Computed values

UPtZn [Pnma], no spin by r²SCAN -> atomic volume 18.1 Å3/atom
TiRh₅ [Cmmm] by r²SCAN -> atomic volume 13.9 Å3/atom
ThSiO₄ [I4₁/amd] by r²SCAN -> atomic volume 13.5 Å3/atom [measured: volume = 13.43 Å³/atom (diffraction)]
Cu₂GeTeSe₂ [Imm2] by r²SCAN -> atomic volume 23.3 Å3/atom
CrTeSe₄ [P2/c] by r2SCAN+rVV10 -> atomic volume 24.0 Å3/atom
CaReB₄ [Cmmm] by r²SCAN -> atomic volume 10.3 Å3/atom
ordered BaZn₂Sn₁.₅Si₀.₅ [P4mm] by r²SCAN -> atomic volume 24.6 Å3/atom
antiperovskite Mn₃SnN by r²SCAN -> atomic volume 13.9 Å3/atom
ilmenite-type NaNbO3 [R-3] by LDA -> atomic volume 12.2 Å3/atom [measured: volume = 12.83 Å³/atom (diffraction)]
NaPt₃Si₂ [Imma] by r²SCAN -> atomic volume 16.6 Å3/atom
Al₇RhW₁₂O₄₈ [P1] by r²SCAN -> atomic volume 15.5 Å3/atom
SiTeS [P2₁/c] by r2SCAN+rVV10 -> atomic volume 29.2 Å3/atom
edgarbaileyite (Hg₆Si₂O₇) by r2SCAN+rVV10 -> atomic volume 16.6 Å3/atom [measured: volume = 16.74 Å³/atom (diffraction)]
Lu₈Bi₇SbO₃₂ [C2] by r2SCANh -> atomic volume 12.4 Å3/atom
ordered AgGa₀.₅Al₀.₅O₂ [P2/m] by r²SCAN -> atomic volume 11.5 Å3/atom
SrHfSb₂ [R3̄m] by r2SCAN+rVV10 -> atomic volume 29.6 Å3/atom
Pb₂Bi₂S₅ [Pnma] by r2SCAN+rVV10 -> atomic volume 25.9 Å3/atom
LaZn3In [I4mm] by r2SCAN+rVV10 -> atomic volume 20.9 Å3/atom
YFe₂SiC [Cmcm] by r2SCAN+rVV10 -> atomic volume 13.4 Å3/atom
Au3AsS4 [Pmn21] by HSE06 -> atomic volume 26.7 Å3/atom
Zn₂₄NbV₁₅O₆₄ [Cm] by r²SCAN -> atomic volume 11.1 Å3/atom
ScTiSb [I4/mmm] by r2SCAN+rVV10 -> atomic volume 20.8 Å3/atom
Bi4CdSe7 [P-3m1] by r2SCAN+rVV10 -> atomic volume 28.0 Å3/atom
Y7NiNb8O32 [P1] by r2SCANh -> atomic volume 12.1 Å3/atom
K₃VO₄ [I4̄2m] by r²SCAN -> atomic volume 20.1 Å3/atom [measured: volume = 17.82 Å³/atom (diffraction)]
TbCuGa₂ [Cmcm] by r²SCAN -> atomic volume 17.6 Å3/atom
Co₅Te₄O₁₁Cl₄ [P1̄] by r2SCAN+U+rVV10 -> atomic volume 16.2 Å3/atom
NaLa₂TaO₆ [P2₁/c] by r²SCAN -> atomic volume 13.8 Å3/atom
MgAuZn [Pnma] by r2SCAN+rVV10 -> atomic volume 17.3 Å3/atom
ScIn₂S₄ [C2/m] by r2SCAN+rVV10 -> atomic volume 22.7 Å3/atom
InSbTe₃ [R3m] by r2SCANh -> atomic volume 33.3 Å3/atom
pyrite-type MgTe₂ [Pa3̄] by HSE06 -> atomic volume 29.3 Å3/atom [measured: volume = 28.89 Å³/atom (diffraction)]